r2SCANh gives C10H4F2O2Se [Pnma] a calculated E_g (direct) of 4.303 eV.
OFR2 predicts that Ba5Pt2Sn intermetallic [#140] (remark: doubtful: it includes the strain energy of another functional's geometry) has a formation energy per atom of -0.71 eV atom⁻¹.
MACE-MPA-0 (machine-learned potential) gives CoNiAu2Sn8 intermetallic [#69] a cell volume per atom of 23.4 Å³ per atom.
SCAN gives Ag2CuIn [P3m1] (at 16 GPa) (remark: doubtful) a DOS within ~0.2 eV of E_F of 0.227 states/eV per atom and an average band velocity magnitude at E_F of 11.36 10⁵ m/s.
HSE06 hybrid DFT predicts that CoPtAl2 intermetallic [#4] (+0.75% [100] uniaxial strain) (remark: doubtful) has a cell volume per atom of 13.7 Å³ per atom.
HSEsol predicts that TaPd9Ga2 intermetallic [#139] (56% unlike-species pairs, I4/mmm ordering) (remark: doubtful: it includes the strain energy of another functional's geometry) has a ΔE relative to the P4/mmm configuration of 4.922 meV/atom.
HSE06+D3(BJ) gives NbMo3Se7Te [#156] (remark: doubtful: it includes the strain energy of another functional's geometry) a formation energy per atom of -0.72 eV atom⁻¹.
DFT (PBEsol) predicts that Ga5Al3As8 [Cm] (at 8 GPa) has a cell volume per atom of 21.0 Å³ per atom.
PET-MAD-S 1.6 (machine-learned potential) gives Cd6SnSiNF [#216] a cell volume per atom of 20.0 Å³ per atom.
PET-OMat-S+D3(BJ) (machine-learned potential) predicts that Sb2SSeTe [#12] has a compression modulus of 29 GPa.
PET-OMat-S (machine-learned potential) predicts that ordered Mg0.2Cd0.8S0.2Se0.8 [#160] has a compression modulus of 46 GPa.
r2SCAN meta-GGA predicts that Nb5Mn4Ru intermetallic [#123] (+3% (001) biaxial strain) has a cell volume per atom of 15.1 Å³ per atom.
DFT (PBEsol) predicts that ordered MgS0.25Se0.5Te0.25 [#5] has a calculated band-gap energy of 2.24 eV.
PBEsol+D3 predicts that In2Ga3P5 [Cm] has a calculated band-gap energy of 1.21 eV. Measurements on Ga0.6In0.4P (alloy, F-43m) find an optical gap of 1.85 eV (continuous film 3-3.5 nm thick on GaP(111), ion-implanted and annealed, light absorption edge extrapolation).
GFN1-xTB (tight binding) gives ordered In0.6Al0.4P [#123] an elastic constant C11 of 119.8 GPa, an elastic constant C12 of 55.50 GPa, an elastic constant C13 of 10.30 GPa, an elastic constant C33 of 63.57 GPa and an elastic constant C44 of -12.97 GPa.
SevenNet-l3i5 (machine-learned potential) predicts that ordered CuIn0.5Ga0.5SeTe [#5] has a cell volume per atom of 26.7 Å³ per atom.
HSEsol gives CdSbO2F [#11] a calculated band-gap energy of 2.98 eV.
HSE06+D3 predicts that C4H20Cl6Ir2O6 [#2] has a length of lattice vector a of 7.134 Å, a b lattice parameter of 7.416 Å, a c lattice constant of 8.592 Å, a mass density of 3.000 g/cm³, an average distance from each atom to its closest neighbor of 1.286 Å and a shortest Ir–X distance (X in the first shell) of 2.056 Å. Measurements on it find a = 7.144, b = 7.488, c = 8.636 Å (single crystal, 100 K, single-crystal X-ray diffraction, on the paper's own axes).
DFT-LDA gives SrCd3Al2 [P6/mmm] (on the lattice of SrAg3Al2) a DOS within ~0.2 eV of E_F of 0.322 states/eV per atom.
SCAN predicts that BaGa2GeO6 [#148] (remark: doubtful) has a hole effective mass (harmonic mean over directions) of 2.582 m0.
WC gives CrAu5As (chromium gold arsenide) [#123] (remark: not the ground state) a DOS within ~0.2 eV of E_F of 0.507 states/eV per atom, a near-E_F spin polarization of 16.47 % and a highest spin moment of any atom of 3.633 μB.
optPBE-vdW gives Rb2MnBr4 [Fmmm] (+1% uniaxial strain along [001]) a highest spin moment of any atom of 4.319 μB.
DFT-LDA predicts that ScZn3AlO6 (scandium zinc aluminum oxide) [#160] (under 4.5 GPa pressure) has a hole effective mass (harmonic mean over directions) of 1.100 m0.
EAM (force field) gives Co2NiAl5 intermetallic [#107] (-1.2% [100] uniaxial strain) an E_strain of 1.162 meV/atom and an axial stress under uniaxial loading (tensile positive) of -2.522 GPa.